| Compound | Space group | Case | Functional | Remark | Result | observed |
|---|---|---|---|---|---|---|
| SrBeF4 | I41/a | - | HSE06 | - | theoretical minimum vertical gap between the valence and conduction bands 10.09 eV | - |
| ThRu₄Ge₂ | P4₂/mnm | - | r2SCAN | - | theoretical density 11.20 g/cm³; energy above the convex hull of competing phases 88 meV per atom; cohesive energy of the solid 6.00 eV atom⁻¹; Fermi-level density of states 0.88 per eV per atom | - |
| HfTaFeCoAs₂ | Pmn2₁ | - | r2SCAN | - | theoretical density 11.11 g/cm³; energy above the convex hull of competing phases 85 meV per atom; cohesive energy of the solid 5.49 eV atom⁻¹ | - |
| CsRbIn2Sb2Te2 | P-1 | - | r²SCAN+rVV10 | - | net magnetization 0.0 μB per atom | - |
| TiAg₂Au | P2/m | - | r2SCAN | - | theoretical density 11.16 g/cm³; cohesive energy of the solid 3.65 eV atom⁻¹; Fermi-level density of states 0.477 per eV per atom | - |
| In₂(CN₂)₃ | P312 | - | HSE06 | - | theoretical minimum vertical gap between the valence and conduction bands 2.44 eV | - |
| α-Hg(02-21) surface | R-3m | - | r²SCAN+rVV10 | - | workfunction 4.4 eV | Hg (solid, R-3m): work function = 4.49 eV (83 to 234 K, photoelectric threshold) |
| Zr₁₁N₁₅ | C2/m | - | r2SCAN | - | bulk modulus K 188 GPa | - |
| Ba₅NiBi₂ | Pbam | - | r²SCAN+rVV10 | - | cell volume per atom 40 Å^3/atom | - |
| LiRu9 | P-6m2 | - | r2SCAN | - | heat of formation 0.1 eV atom⁻¹ | - |
| NaLiZnSnS₄ | I-4 | - | r²SCAN+rVV10 | - | net magnetization 0.0 μB per atom | - |
| pyrochlore Lu₂Ti₂O₇(100) surface | Fd-3m | - | r2SCAN | - | surface energy γ 1.6 J/m^2 | - |
| LuBi₂InS₆ | Pmn2₁ | - | HSE06 | - | theoretical band gap Eg 2.2 eV | - |
| La₆Ge₆V₅S₂₂ | P-1 | - | r²SCAN+rVV10 | - | theoretical density 4.53 g/cm³; energy above the convex hull of competing phases 73 meV per atom; cohesive energy of the solid 5.08 eV atom⁻¹; Fermi-level density of states 0.13 per eV per atom | - |
| Hg₁₃In₄As₁₂Se₃₆ | C2 | - | HSE06 | - | theoretical band gap Eg 2.2 eV | - |
| Sc₁₂V₈C₁₉ | P2/m | - | r2SCAN | - | bulk modulus K 189 GPa | - |
| KAg2PaTe4 | C2/m | - | r2SCAN | - | theoretical minimum vertical gap between the valence and conduction bands 0.77 eV | - |
| MgBe3TeSe3 | P63mc | - | r²SCAN+rVV10 | - | heat of formation -0.9 eV atom⁻¹ | - |
| Lu2TaSnC2 | P63/mmc | - | r2SCAN | - | mean specific surface energy of the Wulff polyhedron 1.64 J/m^2; fractional area of the dominant set of symmetry-equivalent faces on the Wulff polyhedron 43 %; equilibrium morphology flatness 1; Wulff shape elongation 1.21; Wulff shape sphericity Ψ 0.92; E_f of a 5 nm nanoparticle -0.546 eV atom⁻¹ | - |
| Hg2GeTe4 | I-4 | (001) surface | r²SCAN+rVV10 | may be polar | surface energy γ 0.6 J/m^2 | - |
| ZrWGe₄(10-13) surface | P6₄22 | - | r2SCAN | - | surface energy γ 1.3 J/m^2 | - |
| Zr₂VRe₃(10-11) surface | R-3m | - | r2SCAN | - | workfunction 3.1 eV | - |
| Ba2BiNbO6 | R-3 | - | r2SCAN | - | theoretical band gap Eg 2.4 eV | Ba2BiNbO6 (double perovskite, R-3): band gap = 2.8 eV (film, 300 K, UV-vis-NIR absorption) |
| Cu₃Ga₉O₁₆ | P-1 | - | r²SCAN+U+rVV10 | - | bulk modulus K 183 GPa | - |